{"compound": "monoclinic RbMg4ScAs4", "space_group": "P2/m", "system": "+3% (001) biaxial strain", "method": "PBEsol", "lattice parameter a [Å]": 7.268, "lattice parameter b [Å]": 4.453, "length of lattice vector c [Å]": 7.494, "ρ_calc [g/cm^3]": 3.610, "average distance from each atom to its closest neighbor [Å]": 2.714, "shortest Rb–neighbor distance in the first coordination shell [Å]": 3.164}
{"compound": "Sn2Mo2S7Se", "space_group": "P3m1", "system": "+0.5% uniaxial strain along [11-20]", "method": "PBE+D3(BJ)", "lattice parameter a [Å]": 3.368, "length of lattice vector c [Å]": 24.11, "ρ_calc [g/cm^3]": 5.120, "average distance from each atom to its closest neighbor [Å]": 2.514, "shortest Mo–neighbor distance in the first coordination shell [Å]": 2.452, "maximum first-shell bond length around molybdenum [Å]": 2.459}
{"compound": "orthorhombic Ta2W2CN3", "space_group": "Imm2", "method": "r2SCAN", "lattice parameter a [Å]": 2.932, "lattice parameter b [Å]": 11.44, "length of lattice vector c [Å]": 5.057, "ρ_calc [g/cm^3]": 15.34, "average distance from each atom to its closest neighbor [Å]": 2.196, "shortest C–neighbor distance in the first coordination shell [Å]": 2.182}
{"compound": "monoclinic HfVO4", "space_group": "Pc", "system": "-3% (001) biaxial strain", "method": "r2SCAN", "lattice parameter a [Å]": 4.719, "lattice parameter b [Å]": 4.764, "length of lattice vector c [Å]": 5.459, "ρ_calc [g/cm^3]": 7.976, "average distance from each atom to its closest neighbor [Å]": 1.872, "shortest O–neighbor distance in the first coordination shell [Å]": 1.790}
{"compound": "hexagonal NaNbSe2", "space_group": "P6_3/mmc", "method": "PBE", "lattice parameter a [Å]": 3.573, "length of lattice vector c [Å]": 15.02, "ρ_calc [g/cm^3]": 5.476, "average distance from each atom to its closest neighbor [Å]": 2.716, "experimental value": "a = 3.476, c = 15.366 Å (diffraction)"}
{"compound": "tetragonal HoInV2O8", "space_group": "P4/nnc", "method": "PBE+U", "lattice parameter a [Å]": 5.388, "length of lattice vector c [Å]": 9.604}
{"compound": "Ni2Pt2GeSi3", "space_group": "Pm", "method": "PBE", "lattice parameter a [Å]": 5.442, "lattice parameter b [Å]": 3.543, "length of lattice vector c [Å]": 5.926, "ρ_calc [g/cm^3]": 9.656, "average distance from each atom to its closest neighbor [Å]": 2.378, "∠(a, c) of the conventional cell [°]": 90.20}
{"compound": "WC-type molybdenum monophosphide", "system": "-0.8% [0001] uniaxial strain", "method": "PBEsol", "lattice parameter a [Å]": 3.217, "length of lattice vector c [Å]": 3.147, "ρ_calc [g/cm^3]": 7.470, "average distance from each atom to its closest neighbor [Å]": 2.434, "shortest P–neighbor distance in the first coordination shell [Å]": 2.434, "maximum first-shell bond length around phosphorus [Å]": 2.434, "experimental value": "unstrained MoP (P-6m2): a = 3.22, c = 3.19 Å, density 7.34 g/cm³"}
{"compound": "CaMgNH", "space_group": "I-4m2", "method": "r2SCAN", "lattice parameter a [Å]": 4.640, "length of lattice vector c [Å]": 9.921, "ρ_calc [g/cm^3]": 2.469, "average distance from each atom to its closest neighbor [Å]": 2.248}
{"compound": "In6P4SbAs", "space_group": "Pm", "method": "PBEsol", "lattice parameter a [Å]": 7.376, "lattice parameter b [Å]": 4.253, "length of lattice vector c [Å]": 10.43, "ρ_calc [g/cm^3]": 5.123, "average distance from each atom to its closest neighbor [Å]": 2.573, "∠(a, c) of the conventional cell [°]": 90.06}
{"compound": "orthorhombic CsMnInF6", "space_group": "Imma", "method": "PBE+U", "lattice parameter a [Å]": 7.740, "lattice parameter b [Å]": 7.988, "length of lattice vector c [Å]": 11.19}
{"compound": "trigonal GaBNP", "space_group": "P3m1", "method": "PBE", "lattice parameter a [Å]": 3.209, "length of lattice vector c [Å]": 5.393, "ρ_calc [g/cm^3]": 4.333, "average distance from each atom to its closest neighbor [Å]": 1.786, "shortest B–neighbor distance in the first coordination shell [Å]": 1.584, "maximum first-shell bond length around boron [Å]": 1.584}
{"compound": "LaH2F", "space_group": "P6/mmm", "system": "+2% uniaxial strain along [11-20]", "method": "PBEsol", "lattice parameter a [Å]": 4.142, "length of lattice vector c [Å]": 4.608, "ρ_calc [g/cm^3]": 3.831, "average distance from each atom to its closest neighbor [Å]": 2.326, "shortest La–neighbor distance in the first coordination shell [Å]": 2.304, "maximum first-shell bond length around lanthanum [Å]": 2.415}
{"compound": "orthorhombic Na4Cr3Fe3O12", "space_group": "F222", "method": "PBE+U", "lattice parameter a [Å]": 5.981, "lattice parameter b [Å]": 9.063, "length of lattice vector c [Å]": 17.86}
{"compound": "monoclinic Nb6CN5", "space_group": "P2/m", "method": "PBEsol", "lattice parameter a [Å]": 5.381, "lattice parameter b [Å]": 3.101, "length of lattice vector c [Å]": 7.616, "ρ_calc [g/cm^3]": 8.355, "average distance from each atom to its closest neighbor [Å]": 2.178, "∠(a, c) of the conventional cell [°]": 90.02}
{"compound": "monoclinic LaYO3 (lanthanum yttriate)", "space_group": "C2/m", "method": "r2SCAN", "lattice parameter a [Å]": 13.58, "lattice parameter b [Å]": 3.836, "length of lattice vector c [Å]": 6.537, "ρ_calc [g/cm^3]": 6.087, "average distance from each atom to its closest neighbor [Å]": 2.301, "∠(a, c) of the conventional cell [°]": 117.9}